{"compound": "InGaP2", "space_group": "P3m1", "system": "+3.6% uniaxial strain along [0001], other dimensions held", "measured": "unstrained InGaP2 (alloy, F-43m): band gap = 1.9 eV (295 K)", "method": "HSE06@PBE", "computed smallest direct gap [eV]": 1.151}
{"compound": "zinc blende BeTe", "system": "at 0.5 gigapascals", "measured": "BeTe (F-43m) at ambient pressure: smallest direct gap = 4.1 eV (298 K)", "method": "HSEsol", "computed smallest direct gap [eV]": 4.466}
{"compound": "wurtzite BeO", "space_group": "P63mc, No. 186", "measured": "band gap = 10.59 eV (wurtzite)", "method": "DFT (PBEsol)", "computed smallest direct gap [eV]": 7.469}
{"compound": "α-AlF3", "space_group": "R-3c", "system": "+3% biaxial strain in the (0001) plane", "measured": "unstrained AlF3 (R-3c): band gap = 11.0 eV (approximate value)", "method": "PBE0@PBE", "computed smallest direct gap [eV]": 10.77}
{"compound": "2H-SiC", "system": "initially wurtzite", "measured": "SiC (cubic, F-43m): smallest direct gap = 6.0 eV (300 K)", "method": "GW (G0W0 from LDA)", "computed smallest direct gap [eV]": 5.010}
{"compound": "hexagonal ZnTe", "space_group": "P63mc, No. 186", "measured": "ZnTe (P63mc): band gap = 2.3 eV (nanostructure, micro-photoluminescence of single nanowires at room temperature)", "method": "HSE06 hybrid DFT", "computed smallest direct gap [eV]": 2.327}
{"compound": "alpha-alane (AlH3)", "system": "(0001)-plane biaxial strain: -0.75%", "measured": "unstrained AlH3 (R-3c): optical gap = 3.72 eV (powder, UV-vis diffuse reflectance absorption edge)", "method": "GW (G0W0 from PBE)", "computed smallest direct gap [eV]": 4.710}
{"compound": "zinc-blende CdTe", "space_group": "F-43m", "system": "+1% biaxial strain in the (001) plane", "measured": "unstrained CdTe (cubic, F-43m): band gap = 1.44 eV (direct)", "method": "HSE06@PBE", "computed smallest direct gap [eV]": 1.370}
{"compound": "ZnO", "space_group": "F-43m, No. 216", "measured": "band gap = 3.27 eV (zinc blende)", "method": "GW (G0W0 from PBE)", "computed smallest direct gap [eV]": 1.813}
{"compound": "zinc-blende AlAs", "space_group": "F-43m", "measured": "smallest direct gap = 3.1 eV (300 K, at Gamma)", "method": "HSE06 hybrid DFT", "computed smallest direct gap [eV]": 2.866}
{"compound": "HfBa2O4", "space_group": "I4/mmm, No. 139", "method": "HSE06@PBE", "computed smallest direct gap [eV]": 5.195}
{"compound": "cubic CsO4Cl", "method": "rSCAN", "computed smallest direct gap [eV]": 6.339}
{"compound": "layered α-AlLiO2", "system": "shear strain of +2.25% between the [0001] and [1-100] directions", "method": "PBE+D3", "computed smallest direct gap [eV]": 6.575}
{"compound": "rhombohedral Al4C3", "method": "DFT-LDA", "computed smallest direct gap [eV]": 2.105}
{"compound": "Li3Sb", "space_group": "Fm-3m, No. 225", "measured": "Li3Sb (Fm-3m): smallest direct gap = 3.1 eV (film, optical)", "method": "DFT (PBEsol)", "computed smallest direct gap [eV]": 2.429}
{"compound": "AlBN2", "space_group": "P-4m2", "method": "DFT (PBEsol)", "computed smallest direct gap [eV]": 2.922}
{"compound": "ordered Sc0.5Al0.5N", "space_group": "R-3m, No. 166", "system": "(0001)-plane biaxial strain: +0.8%", "method": "DFT (PBEsol)", "computed smallest direct gap [eV]": 2.485}
{"compound": "Li2CN2", "space_group": "I4/mmm, No. 139", "system": "at 3 gigapascals", "method": "PBE0", "computed smallest direct gap [eV]": 5.742}
{"compound": "InBr", "space_group": "Cmcm, No. 63", "measured": "smallest direct gap = 2.33 eV (2 K, polarised reflection)", "method": "GW (G0W0 from PBE)", "computed smallest direct gap [eV]": 1.689}
{"compound": "InCsSe2", "space_group": "I4/mcm, No. 140", "system": "at the lattice parameters of TlInSe2", "method": "HSE06 hybrid DFT", "computed smallest direct gap [eV]": 2.642}
{"compound": "WZ InP", "measured": "InP (P63mc): band gap = 1.42 eV (nanostructure, 300 K, photoluminescence)", "method": "DFT-LDA", "computed smallest direct gap [eV]": 0.490}
{"compound": "Li2NaP", "space_group": "Fm-3m, No. 225", "method": "HSE06@PBE", "computed smallest direct gap [eV]": 3.265}
{"compound": "In2BP3", "space_group": "I-4m2", "method": "DFT (PBE)", "computed smallest direct gap [eV]": 0.294}
{"compound": "cubic CdF2", "measured": "smallest direct gap = 8.7 eV", "method": "HSE06@PBE", "computed smallest direct gap [eV]": 5.625}